Calculated properties

Mg$_{3}$Cd$_{2}$Zn$_{2}$O$_{7}$ (Cm), neutral missing magnesium atom (site 1 of 3), supercell of 42 atoms by LDA -> total spin moment per cell 1.93 μB, largest atomic spin magnetic moment 0.350 μB
YPd$_{2}$Si (11$\bar{2}$0) surface (P6$_{3}$/mmc), 10.6 Å thick layer by r²SCAN -> computed electronic band gap 0.00 eV
NbW$_{3}$Se$_{4}$Te$_{4}$ (P3m1), neutral missing tellurium atom (site 3 of 4), relative to the pure elements, supercell of 36 atoms by r²SCAN (remark: doubtful: it includes the strain energy of another functional's geometry) -> defect formation energy 1.56 eV
MgLaSn (100) surface (P4/nmm), 18.4 Å thick layer by HSE (remark: doubtful: it includes the strain energy of another functional's geometry) -> specific surface energy 0.98 J m⁻²
Na$_{2}$GeSe$_{3}$ (P2$_{1}$/c), arsenic at the selenium position (site 2 of 3), on 1 of 24 sublattice sites by HSE -> computed width of the largest electronic gap close to E$_{F}$ 1.309 eV, computed ε(lowest unoccupied) − ε(highest occupied) 1.309 eV, total spin moment per cell 1 μB, largest atomic spin magnetic moment 0.395 μB; vs experimental value: undoped Na2GeSe3 (P21/c): band gap = 2.6 eV (absorption edge in optical transmission)
Ca$_{2}$Cu$_{4}$Zn$_{3}$Al (P$\bar{4}$m2) by BEEF-vdW -> DOS within ~0.4 eV of E$_{F}$ 0.451 states/eV per atom
ordered Sr$_{0.5}$Ca$_{0.5}$O (P4/mmm) by r2SCAN+D3(BJ)-ATM -> average volume per atom 15.4 Å3/atom
Zn$_{2}$Sn$_{2}$BiAsSb$_{2}$ (P1) by PET-OMAD-S (machine-learned potential) -> formation energy from the elements -0.01 eV/atom
Ru$_{2}$CoAl$_{3}$ (101) surface (P4/mmm), 5.6 Å thick layer by r²SCAN (remark: doubtful: it includes the strain energy of another functional's geometry) -> specific surface energy 2.81 J m⁻²
Ba$_{3}$Au$_{4}$ (100) surface (Immm), 10.9 Å thick layer by HISS -> DOS within ~0.2 eV of E$_{F}$ 0.515 states/eV per atom
TaNb6Co6 (R-3m) by MS-PBEl -> DOS within ~0.4 eV of E$_{F}$ 0.968 states/eV per atom
In$_{3}$Ga$_{4}$AsSb$_{6}$ (Cm), neutral indium-on-antimony antisite (site 3 of 6), supercell of 42 atoms by r²SCAN -> average outward breathing displacement of the defect's nearest neighbours -0.037 Å, displacement d$_{max}$ of the most displaced host atom 0.073 Å
NbCrN (P4/nmm), tin at the chromium position, on 1 of 8 sublattice sites by r²SCAN -> ΔE$_{sub}$ 2.41 eV
KNaEuNbO5 (P4/nmm), (100) surface, 11.3 Å film by GGA-PBEsol -> net spin moment 0.67 μB/atom
B2 VRu (Pm-3m), Pb substituting for Ru, 1 in 16 by r²SCAN -> ΔE$_{sub}$ 3.16 eV
LaCoC$_{2}$ (Amm2), rhodium at the cobalt position, on 1 of 8 sublattice sites by r2SCAN+rVV10 -> ΔE$_{sub}$ -0.38 eV